DFT results

At the HSE06 level, a (11-20)-oriented Y4C2Te surface (R-3m, no. 166) (9.2 Å film) shows a density of states N(E) averaged over approximately E_F ± 0.2 eV of 0.263 states/eV per atom. According to HSE06, a (001)-oriented surface of magnesium titanium oxide MgTi4O8 (F-43m, no. 216) (12.6 Å film) has a density of states N(E) averaged over approximately E_F ± 0.2 eV of 0.140 states/eV per atom. According to r2SCAN, NpAl4 (Imma) (remark: not the ground state) has a density of states N(E) averaged over approximately E_F ± 0.2 eV of 0.367 states/eV per atom, a spin polarization near E_F of 16.16 % and a largest atomic spin magnetic moment of 3.578 μB. At the PBEsol level, cerium antimonide (CeSb) (Fm-3m, no. 225) shows a density of states N(E) averaged over approximately E_F ± 0.2 eV of 4.703 states/eV per atom, an average Fermi velocity of 0.543 10⁵ m/s, a spin polarization near E_F of 88.02 % and a largest atomic spin magnetic moment of 0.710 μB. Experiment gives it an ordered moment of 2.06 μB (for Ce).